revPBE run on GdPdBi (F4̄3m) finished: bulk modulus B0 = 69 GPa
r²SCAN+rVV10 run on defect stannite HgIn₂Te₄ finished: bulk modulus B0 = 30 GPa; vs experiment: bulk modulus = 29.9 GPa (defect stannite, single crystal, ultrasonic pulse superposition)
HSE06+D3 run on Ti₂AlN MAX phase finished: bulk modulus B0 = 194 GPa; vs experiment: bulk modulus = 169 GPa (MAX phase)
OFR2 run on beta-AgI finished: bulk modulus B0 = 34 GPa; vs experiment: bulk modulus = 24 GPa (β)
BLYP run on Fe₂TiO₄ (Imma) finished: bulk modulus B0 = 148 GPa; vs experiment: Fe2TiO4 (spinel, Fd-3m): bulk modulus = 147 GPa
BLYP run on Be4Si2O7(OH)2 (Cmc21) finished: bulk modulus B0 = 82 GPa; vs experiment: bulk modulus = 70 GPa (bertrandite, single crystal, isothermal, static compression)
vdW-DF2, Reuss's bound, as under hydrostatic pressure run on strontianite (SrCO3) (Pnma) finished: bulk modulus B0 = 58 GPa; vs experiment: bulk modulus = 59 GPa (strontianite (aragonite type), single crystal, 298 K, adiabatic, aggregate from single-crystal stiffnesses, Brillouin spectroscopy)
PBEsol, Reuss's bound at 300 K, on the crystal relaxed again in that run on CsCl-type CsI finished: bulk modulus B0 = 10 GPa; vs experiment: bulk modulus = 12.6 GPa
optB88-vdW run on cubic Cs₂AgBiBr₆ finished: bulk modulus B0 = 26 GPa; vs experiment: bulk modulus = 27.3 GPa
r²SCAN, Reuss's bound, as under hydrostatic pressure run on Ca(OH)₂ (P3̄m1) finished: bulk modulus B0 = 34 GPa; vs experiment: bulk modulus = 37.8 GPa (powder, static compression)
AFQMC, under hydrostatic pressure run on monoclinic CaSi₂O₅, on the r2SCAN structure (remark: in a supercell of 16 atoms, carried to the infinite crystal by the RPA) finished: bulk modulus B0 = 175 GPa; vs experiment: bulk modulus = 178.2 GPa (titanite A2/a, isothermal, A2/a phase stable above about 0.2 GPa, K' fixed at 4, high-pressure X-ray diffraction)
r²SCANh run on chalcopyrite CuInTe₂ finished: bulk modulus B0 = 50 GPa; vs experiment: bulk modulus = 45 GPa (at room temperature)
LAK, Reuss's bound, as under hydrostatic pressure run on CrOCl (Pmmn) finished: bulk modulus B0 = 48 GPa; vs experiment: bulk modulus = 29 GPa (orthorhombic FeOCl-type layered ambient phase, single crystal, single-crystal x-ray diffraction in diamond anvil cell)
revPBE+D3 run on hcp Re (P6₃/mmc) finished: bulk modulus B0 = 392 GPa; vs experiment: bulk modulus = 372 GPa (298 K, isothermal)
RPBE run on tetragonal LiYF₄ finished: bulk modulus B0 = 69 GPa; vs experiment: bulk modulus = 81 GPa
r²SCAN+D4 run on alpha-B₆O finished: bulk modulus B0 = 240 GPa; vs experiment: bulk modulus = 230 GPa (polycrystal)
PBE0 run on rutile GeO₂ (P4₂/mnm) finished: bulk modulus B0 = 255 GPa; vs experiment: bulk modulus = 258 GPa (argutite, isothermal)
r²SCAN, Reuss's bound at 300 K run on rock-salt TiN finished: bulk modulus B0 = 284 GPa; vs experiment: bulk modulus = 318 GPa (rock-salt)
SCAN, Reuss's bound, as under hydrostatic pressure run on calcite-type MnCO₃ finished: bulk modulus B0 = 110 GPa; vs experiment: bulk modulus = 108 GPa (compression equation of state)
PBEsol, Reuss's bound, as under hydrostatic pressure run on rhombohedral As finished: bulk modulus B0 = 50 GPa; vs experiment: bulk modulus = 63.1 GPa (298 K)
AFQMC, under hydrostatic pressure run on cubic ZnS, on the r2SCAN structure (remark: in a supercell of 8 atoms, carried to the infinite crystal by the RPA) finished: bulk modulus B0 = 84 GPa; vs experiment: bulk modulus = 76.37 GPa (zincblende)
vdW-DF2 run on NdPO4 (P21/c) finished: bulk modulus B0 = 112 GPa; vs experiment: bulk modulus = 127 GPa (polycrystal)
LAK run on rock-salt AgCl (Fm3̄m) finished: bulk modulus B0 = 46 GPa; vs experiment: bulk modulus = 44 GPa (adiabatic)
PBE+D3 run on CuSiO3·H2O (R-3) finished: bulk modulus B0 = 90 GPa